| compound | symmetry | case | functional | remark | result | measured |
|---|---|---|---|---|---|---|
| orthorhombic ordered Sc0.5In0.5N | Pmma | - | DFT-PBEsol | doubtful | mean electronic relative permittivity 7.479; long-wavelength refractive index (mean over directions) 2.735 | - |
| Cs3TeF | Pm-3m | - | DFT (r2SCAN) | without LO-TO splitting | highest zone-center phonon frequency 165 cm⁻¹ | - |
| Te | P3121 | at 1.5 GPa | hybrid DFT (HSE06) | - | computed band gap 0.6 eV | Te (P3121) at ambient pressure: band gap 0.33 eV |
| orthorhombic C5Si3 | Amm2 | - | hybrid DFT (HSE06) | - | volume 10 Å³ per atom | - |
| hexagonal Ca3BBiO3 | P6_3/mmc | - | DFT (r2SCAN) | - | formation energy -2.5 eV per atom | - |
| tetragonal CoMgB | P4/nmm | - | PET-OMat-S (machine-learned potential) | - | shear modulus (Hill average) 74.56 GPa; Young's modulus (Hill average) 180.0 GPa; elastic constant C11 239.5 GPa; elastic constant C12 62.68 GPa; elastic constant C13 64.97 GPa; elastic constant C33 113.4 GPa | - |
| hexagonal PbMnSc | P6_3/mmc | - | DFT (r2SCAN) | - | bulk modulus 66 GPa | - |
| In4GaP2Sb3 | R3m | +0.8% biaxial strain in the (0001) plane | DFT-PBEsol | - | lowest optical phonon at the zone centre (negative if imaginary) 26.43 cm⁻¹ | - |
| W2SO5 | P4mm | +1.5% biaxial strain in the (110) plane | DFT (r2SCAN) | - | computed band gap 0.9 eV | - |
| NbPd2 | Immm | - | SevenNet-l3i5 (machine-learned potential) | - | volume 16 Å³ per atom | - |
| tetragonal ordered Sn0.5Ge0.5Te2 | P-42c | - | PET-OMat-S (machine-learned potential) | - | lowest optical phonon at the zone centre (negative if imaginary) 29.22 cm⁻¹ | - |
| orthorhombic SnCa2O4 | Pbam | external pressure of 3 GPa | hybrid DFT (HSE06) | - | volume 13 Å³ per atom | SnCa2O4 (Pbam) at ambient pressure: volume 13.02 Å³/atom (diffraction) |